DFT results

B2 AgY was studied in r²SCAN, where its volume equals 23.8 Å³ per atom. When AgY (Pm-3m) is measured, the volume is 23.52 Å³/atom (diffraction).
Within GGA-PBE, γ-BrCu (space group F4̄3m) is found to have a volume of 24.1 Å³ per atom. In the lab, it shows a volume of 23.03 Å³/atom (diffraction).
Within AM05, cubic AsB is found to have a volume of 13.6 Å³ per atom. Experiment gives it a volume of 13.63 Å³/atom (diffraction).
layered LiO₂Rh was studied in GGA-PBE, where its volume equals 9.8 Å³ per atom.
AlB2-type B₂Zr ((101̄0)-plane biaxial strain: -0.5%) was studied in MACE-MPA-0 (machine-learned potential), where its volume equals 10.4 Å³ per atom. When unstrained B2Zr (P6/mmm) is measured, the volume is 10.18 Å³/atom (diffraction).
Within GGA-PBEsol, alpha-Sn ((001)-plane biaxial strain: -3%) is found to have a volume of 33.7 Å³ per atom. In experiments on unstrained Sn (Fd-3m), the volume is 34.19 Å³/atom (diffraction).
CdMgSSe (space group P3m1) was studied in GGA-PBEsol, where its volume equals 25.4 Å³ per atom.
CHf₂O (space group R3̄m) was studied in optB88-vdW, where its volume equals 12.2 Å³ per atom.
Within GGA-PBEsol, In₂N₄ScY (space group P4mm) is found to have a volume of 12.7 Å³ per atom.
Within r²SCAN, AlCuTiW (space group F4̄3m) is found to have a volume of 14.6 Å³ per atom.
hcp Re (space group P6₃/mmc) ((101̄0)-plane biaxial strain: +1.5%) was studied in GGA-PBEsol, where its volume equals 14.8 Å³ per atom. Measurements on unstrained Re (P63/mmc) find a volume of 14.71 Å³/atom (diffraction).
Within DFT-LDA, RbScS2 (space group R-3m) is found to have a volume of 22.6 Å³ per atom. Experimentally, RbScS2 (R-3m) has a volume of 23.98 Å³/atom (293 K, diffraction).